Within MACE-MPA-0 (machine-learned potential), ordered CrW₀.₅Mo₀.₅N₂ [P3m1, No. 156] (ordered, space group P3m1, 14% unlike pairs) is found to have a volume of 9.3 Å³ per atom. PbSiCSn [P3m1] was studied in AM05 (remark: doubtful: it includes the strain energy of another functional's geometry), where its formation energy equals 0.66 eV per atom. ordered Sc₀.₆In₀.₂Al₀.₂N [Cm, No. 8] was studied in DFT (PBEsol), where its mean electron effective mass equals 0.44 electron masses. Within SevenNet-l3i5 (machine-learned potential), NaLaSn₂O₆ [Fm-3m, No. 225] (under 10 GPa pressure) is found to have a volume of 12.8 Å³ per atom. Within PBE+D3(BJ), ordered Zr₀.₅Ti₀.₅SSe [P3m1, No. 156] ((0001) biaxial strain, ε = -4.5%) is found to have a lowest optical phonon at the zone centre (negative if imaginary) of 38.10 cm⁻¹. Within PBEsol+D3(BJ), SrCaH4 [Pmn21] is found to have a hole mass (harmonic mean over directions) of 2.376 m_e. TiVC₂ [R-3m, No. 166] was studied in DFT (PBEsol), where its density of states within about 0.2 eV of the Fermi level equals 0.403 states/eV per atom, its mean Fermi velocity equals 4.211 10⁵ m/s, its Drude plasma energy (mean over directions) equals 4.721 eV, its Drude plasma energy (in the basal plane) equals 4.663 eV, its Drude plasma energy (along c) equals 4.835 eV and its resistivity times mean free path, ρλ (mean over directions) equals 10.58 10⁻¹⁶ Ω m². MgMnGe [P4/nmm, No. 129] was studied in PET-OMat-S (machine-learned potential), where its volume equals 16.2 Å³ per atom. In experiments on it, the volume is 17.21 Å³/atom (diffraction). NbCoCu [Imma, No. 74] was studied in DFT (PBEsol), where its formation energy equals -0.01 eV per atom. Within DFT (PBEsol), ordered SrZr₀.₅Hf₀.₅O₃ [Amm2, No. 38] (under 2 GPa pressure) is found to have a volume of 13.8 Å³ per atom. Within SevenNet-l3i5 (machine-learned potential), GaAl₂B₂N₅ [Cm, No. 8] (+2% axial strain in the [001] direction) is found to have an energy relative to the unstrained cell of 3.168 meV/atom and a uniaxial stress, positive in tension of 5.876 GPa. Within PBE+U, Mn2Zr2O7 [Ima2] is found to have a largest spin moment on one atom of 4.640 μB.